DFT results

According to DFT-PBEsol, Si$_{4}$GeSn$_{3}$ (Cmm2) has a density of states within about 0.2 eV of the Fermi energy of 0.040 states/eV per atom. At the SevenNet-l3i5+D3(BJ) (machine-learned potential) level, Li3AgH4 (R-3m) shows an average volume per atom of 8.6 Å^3/atom. At the DFT-PBE level, MnFe2Co8Ni (Cmm2) shows a total magnetic moment per atom of 1.79 μB/atom. At the MACE-MPA-0 (machine-learned potential) level, In$_{3}$Ga$_{2}$Sb$_{5}$ (R3m) ((0001) in-plane biaxial strain of -1.5%) shows an energy relative to the unstrained structure of 4.418 meV/atom and an average of the two in-plane principal stresses (tension taken as positive) of -1.426 GPa. At the PET-OMAD-S (machine-learned potential) level, Sc5InN6 (C2/m) (-1.6% biaxial strain in the (001) plane) shows an average volume per atom of 11.1 Å^3/atom. According to PET-OMat-S (machine-learned potential), TiMoPt4 (F-43m) (remark: without LO-TO splitting) has a highest Γ-point phonon frequency of 294 1/cm. At the WC level, In$_{2}$AlP$_{2}$As (P3m1) shows a theoretical lowest direct bandgap of 0.693 eV. According to DFT-PBEsol, InGaAlP$_{3}$ (Imm2) (remark: without LO-TO splitting) has a highest Γ-point phonon frequency of 426 1/cm. At the HSE06@PBE level, W2SSe3 (P3m1) (remark: doubtful: the k-points may have missed a band edge, or a crossing of bands) shows a theoretical E$_{gap}$ of 1.23 eV. According to GW (G0W0@PBE), YScAl$_{2}$N$_{4}$ (P2/m) ((001) in-plane biaxial strain of -0.5%) has a theoretical lowest direct bandgap of 1.497 eV. According to EAM (force field), TaW$_{3}$Mo$_{3}$ (Cm) ((001) in-plane biaxial strain of +0.5%) has an energy relative to the unstrained structure of 1.192 meV/atom and an average of the two in-plane principal stresses (tension taken as positive) of 2.357 GPa. Experimentally, unstrained Li2MnO3 (C2/m) has an optical gap of 2.03 eV (roughly, at an unstated temperature, from the optical absorption edge). According to DFT (LDA), monoclinic Li$_{2}$MnO$_{3}$ ((001) in-plane biaxial strain of +1.5%) has a theoretical lowest direct bandgap of 1.489 eV.